First-principles data

Within DFT-r2SCAN, LaZn₃Si₂ (space group P6/mmm, No. 191) (initial space group P63/mcm) is found to have a density of 5.975 g/cm³, a mean distance to the nearest neighbour of 2.684 Å, a lattice constant a of 5.595 Å, a lattice constant c of 4.011 Å and a shortest distance from Zn to another atom of 2.575 Å.

CuGaSSe (space group Cc) (+1.5% biaxial strain in the (001) plane, other dimensions held) was studied in PET-OMat-S (machine-learned potential) (remark: without LO-TO splitting), where its highest zone-center phonon equals 304 cm⁻¹.

Within DFT (LDA), GaAl3O6 (space group R-3) (remark: doubtful: it includes the strain energy of another functional's geometry) is found to have a formation energy of -3.08 eV per atom.

Within DFT-PBEsol, InSbNi₂O₆ (space group R3, No. 146) is found to have a formation energy of -1.19 eV per atom.

Ta₈C₅ (space group R3̄m, No. 166) was studied in SevenNet-0 (machine-learned potential), where its volume equals 13.2 Å³ per atom.

ordered CdS₀.₂₅Se₀.₂₅Te₀.₅ (space group P2/m, No. 10) was studied in HSEsol, where its computed band gap equals 0.00 eV.

Within DFT-PBEsol, Ti₃NiSi₄ (space group Pm, No. 6) (at 7.5 GPa) is found to have a lattice constant a of 4.898 Å, a lattice constant b of 3.886 Å, a lattice constant c of 5.671 Å, a density of 4.992 g/cm³, a mean distance to the nearest neighbour of 2.408 Å and a shortest distance from Si to its first shell of neighbours of 2.268 Å.

ordered CdSe₀.₅Te₀.₅ (space group R3m, No. 160) ((0001)-plane biaxial strain: -1%) was studied in PBE+D3(BJ) (remark: doubtful: the gap is so narrow that the bands may be crossed or inverted), where its computed smallest direct gap equals 0.139 eV.

Within DFT-PBE, Pb₂HfGeN₄ (space group Cm, No. 8) (ε = +3% along [100], all other strain components zero) is found to have a hole mass (harmonic mean over directions) of 0.928 m_e, an energy relative to the unstrained cell of 6.825 meV/atom and a uniaxial stress, positive in tension of 4.380 GPa.

Within r²SCAN+D3(BJ), Bi₃SbTe₆ (space group R3m, No. 160) is found to have a volume of 34.4 Å³ per atom.

Within PBE0, CuSe₂O₅ (copper diselenite) (space group C2/c, No. 15) ((010)-plane biaxial strain: +1.5%) (remark: not the ground state) is found to have a magnetic moment of 0.12 μB per atom.

ilmenite magnesium metastannate (at 5 GPa) was studied in r²SCAN+D3(BJ)-ATM+SOC, where its enthalpy relative to the R32 structure equals -11.74 meV/atom.

As measured, Pb0.5Sr0.5TiO3 (alloy) has an optical gap of 3.55 eV (film). PbSrTi2O6 (space group Amm2) (on the lattice of BaSrTi2O6) was studied in DFT-PBE, where its computed band gap equals 2.29 eV.

HfSi2O6 (space group C222) (at 2 GPa) was studied in DFT-PBEsol, where its volume equals 16.6 Å³ per atom.

An isolated sheet of SnSe₂ (tin(IV) selenide) was studied in PET-OMat-S (machine-learned potential), where its lowest optical phonon at the zone centre (negative if imaginary) equals 103.8 cm⁻¹.

MnTe (manganese(II) telluride) (space group I4̄m2, No. 119) was studied in WC, where its magnetic moment equals 0.00 μB per atom.

Within MACE-MPA-0 (machine-learned potential), CoFeNi₂ (space group Pmmm, No. 47) (remark: not the ground state) is found to have a shear modulus (Hill average) of 101.3 GPa, a Young's modulus (Hill average) of 260.4 GPa, a highest zone-centre vibration of the computed cell of 279.2 cm⁻¹, a Poisson's ratio (Hill average) of 0.286, a longitudinal speed of sound in a polycrystal of 6.265 km/s and a transverse speed of sound in a polycrystal of 3.432 km/s.

Within DFT-PBEsol, LiPSe₂ (space group Cc, No. 9) ((100)-plane biaxial strain: +2.4%) is found to have a hole mass (harmonic mean over directions) of 0.427 m_e, an energy relative to the unstrained cell of 5.094 meV/atom and a mean in-plane stress, positive in tension of 1.538 GPa.

Within DFT-PBE, BaSnO2S (space group P4mm) is found to have a volume of 20.7 Å³ per atom.

MoP (molybdenum phosphide) (space group P6₃/mmc, No. 194) (starting from the wurtzite structure) was studied in WC, where its density of states within about 0.2 eV of the Fermi level equals 0.955 states/eV per atom and its mean Fermi velocity equals 3.966 10⁵ m/s.

Pb2SiN2Cl2 (space group C2/m) (at 6 GPa) was studied in rVV10, where its longest distance from N to its first shell of neighbours equals 1.668 Å and its change in volume equals -15.83 %.

Ti₂Sn₃O₁₀ (space group Cmmm, No. 65) was studied in rigid-ion Morse (force field), where its shear modulus (Hill average) equals 122.9 GPa, its Young's modulus (Hill average) equals 310.6 GPa, its energy relative to the Cmm2 order equals -1.937 meV/atom, its Poisson's ratio (Hill average) equals 0.264, its longitudinal speed of sound in a polycrystal equals 8.010 km/s and its transverse speed of sound in a polycrystal equals 4.537 km/s.

Within DFT-r2SCAN, ordered Ba₀.₅Sr₀.₅ZrO₃ (space group Pmm2, No. 25) is found to have a lattice constant a of 4.176 Å, a lattice constant b of 8.349 Å, a lattice constant c of 4.179 Å, a density of 5.737 g/cm³, a mean distance to the nearest neighbour of 2.237 Å and a shortest distance from O to its first shell of neighbours of 2.061 Å.

Within PBEsol+D3, AlCl₃ (aluminium chloride) (space group C2/m, No. 12) is found to have a computed smallest direct gap of 4.912 eV.

In the lab, Na3SbSe4 (I-43m) shows a volume of 26.38 Å³/atom (diffraction). cubic sodium selenoantimonate was studied in DFT-PBEsol, where its volume equals 26.3 Å³ per atom.

Li₂TaVO₆ (space group R3, No. 146) (uniaxially strained by +3% along [0001]) was studied in optB88-vdW (remark: doubtful), where its electron effective mass equals 3.14 electron masses.

When FeS2 (Pnnm) is measured, the highest zone-centre phonon is 455 cm⁻¹ (Raman scattering). Within PET-OMAD-S (machine-learned potential), marcasite iron(II) disulfide (space group Pnnm, No. 58) (remark: without LO-TO splitting) is found to have a highest zone-center phonon of 459 cm⁻¹.

Within PBE+D3(BJ), GaB3As2Sb2 (space group P3m1) (at 12 GPa) is found to have a density of states within about 0.2 eV of the Fermi level of 0.084 states/eV per atom.

Ca₃MnO₄ (space group P4/mmm, No. 123) was studied in DFT-PBEsol (remark: not the ground state), where its bulk modulus equals 122 GPa.

YInAl2N4 (space group Cm) was studied in DFT-PBE (remark: without LO-TO splitting), where its highest zone-center phonon equals 649 cm⁻¹.

Within PET-OMAD-S (machine-learned potential), CoNi₃Si₈ (space group Pmmm, No. 47) ((001)-plane biaxial strain: +1%) is found to have a volume of 13.0 Å³ per atom.

ordered Ge₀.₂₅Si₀.₇₅O₂ (space group Immm, No. 71) (uniaxially strained by -1.5% along [010]) was studied in PET-OMat-S (machine-learned potential), where its energy relative to the unstrained cell equals 2.850 meV/atom and its uniaxial stress, positive in tension equals -7.412 GPa.